DFT results

PBE0@PBE gives Mo3Te8W [Pmm2] ((010) biaxial strain, ε = +2%) a computed band gap of 1.71 eV.
DFT (PBE) gives GeNi4Si3 [Pm] (constrained to the Pt4GeSi3 lattice) an average nearest-neighbor distance of 2.413 angstrom and a ⟨d⟩ from the Ni site to its 10 NNs of 2.719 angstrom.
DFT (PBE) gives Co3La2MnSi4 [P-4m2] an enthalpy of formation of -0.67 eV atom⁻¹.
DFT (PBEsol) gives ZrNb3Si2Ge2 [Pmm2] an a of 3.604 angstrom, a lattice constant b of 7.686 angstrom, a unit-cell parameter c of 4.773 angstrom, a density ρ of 7.175 g/cm3, an average nearest-neighbor distance of 2.632 angstrom and a shortest bond length from Nb to its first coordination sphere of 2.613 angstrom.
PBE+D3(BJ) gives vanadium diselenide [P-3m1] (+4.5% shear deformation between [11-20] and [1-100]) an average nearest-neighbor distance of 2.453 angstrom, a shortest bond length from Se to its first coordination sphere of 2.453 angstrom and a longest Se–neighbour distance in the first coordination sphere of 2.490 angstrom.
DFT (PBEsol) gives TaAs [Fm-3m] a cell volume per atom of 17.7 A^3/atom.
DFT (PBEsol) gives ZrSnC2 [P-4m2] an enthalpy of formation of 0.37 eV atom⁻¹.
LAK gives Zr2Mo2InTe8 [Imm2] (+1% biaxial strain in the (001) plane) a maximum spin magnetic moment on a single atom of 0.336 μ_B.
rigid-ion Morse (force field) gives O4SiSn [C2/m] a frequency of the highest optical mode at Γ in the computed cell of 1004 1/cm and a ΔE relative to the Pmn21 configuration of 13.28 meV per atom.
PBE+D3(BJ) predicts that AuGaSe2 [P3m1] has a computed band gap of 0.00 eV.
WC predicts that a 2D slab of zirconium disulfide (uniaxial Δa/a0 = +1.5% at fixed transverse dimensions, with a the shortest lattice vector) has a computed band gap of 1.08 eV.
revPBE+D3 predicts that chloromagnesite (magnesium chloride) has a computed band gap of 5.61 eV. As measured, it has a band gap of 9.2 eV.
DFT (PBEsol) predicts that Li12Mn4O11S [Amm2] (remark: not the ground state) has a magnetization M of 0.56 μB per atom.
HSE06 hybrid DFT gives europium monoxide [R3m] (remark: not the ground state) a magnetization M of 0.00 μB per atom. In the lab, EuO (NaCl type, Fm-3m) shows a saturation moment per atom of 3.5 μB (0 K).
DFT (PBEsol) predicts that AgCo [P3m1] has an intraband plasma energy for polarisation parallel to the c axis of 5.454 eV, a direction-averaged ρλ of 9.330 10⁻¹⁶ Ω m², an ab-plane ρ × λ of 7.981 10⁻¹⁶ Ω m² and a ρ0λ along c of 14.09 10⁻¹⁶ Ω m².
DFT (PBEsol) predicts that Ge3Si5 [Cm] (+0.75% uniaxial strain along [100]) has a computed band gap of 0.32 eV.
DFT (PBE) gives Ge2Ni3PtSi2 [Pm] ((001) biaxial strain, ε = +0.75%) a cell volume per atom of 13.9 A^3/atom.
DFT (PBEsol) predicts that ScNbO4 [P-4m2] (remark: without LO-TO splitting) has a top zone-centre optical mode of 658 1/cm.
DFT (PBEsol) gives O6PbSrZr2 [Pmm2] a cell volume per atom of 14.3 A^3/atom.
SevenNet-l3i5 (machine-learned potential) gives Al2NiRu [P4mm] (under uniaxial strain of +0.5% in the [001] direction) an energy relative to the unstrained structure of 0.154 meV per atom and a uniaxial normal stress (compression negative) of 0.750 GPa.
DFT (PBEsol) gives CPtSi [F-43m] a cell volume per atom of 13.3 A^3/atom.
r2SCAN meta-GGA predicts that BCsF6Ni [Imma] has a maximum spin magnetic moment on a single atom of 1.770 μ_B.
DFT (PBE) gives HgPbSe2 [R-3m] (at 1.5 GPa) a cell volume per atom of 26.4 A^3/atom.
revPBE predicts that MoN2W [P-3m1] has a density of states within about 0.2 eV of the Fermi energy of 0.434 states/eV per atom and an average electron speed at the Fermi level of 7.409 10⁵ m/s.
DFT (PBE) predicts that Co2PdSi6 [P-3m1] has an enthalpy of formation of -0.39 eV atom⁻¹.
DFT (PBE) gives AuCu3O8 [Amm2] a cell volume per atom of 12.2 A^3/atom.
DFT-LDA predicts that a sheet of InSbSeTe2 (+0.5% biaxial strain in its plane) (remark: doubtful) has an E_vac − E_CBM of 5.11 eV.
GFN1-xTB (tight binding) gives GeSn [P3m1] a cell volume per atom of 28.5 A^3/atom.
DFT (PBE) gives CFe3Os2 [P41212] a magnetization M of 0.00 μB per atom.
r2SCAN meta-GGA predicts that AlAsC2Ti4 [P-6m2] (under uniaxial strain of +1% in the [1-100] direction) has a density of states within about 0.2 eV of the Fermi energy of 0.524 states/eV per atom, an energy relative to the unstrained structure of 0.558 meV per atom and a uniaxial normal stress (compression negative) of 1.699 GPa.
SevenNet-0 (machine-learned potential) predicts that magnesium titanate [I4/mcm] has an enthalpy of formation of -2.74 eV atom⁻¹. In the lab, MgTiO3 (R-3) shows a formation enthalpy of -1570 kJ/mol (298 K, Kubaschewski's thermochemical tables).
DFT (PBE) gives CuTiZr [I4mm] a cell volume per atom of 17.5 A^3/atom.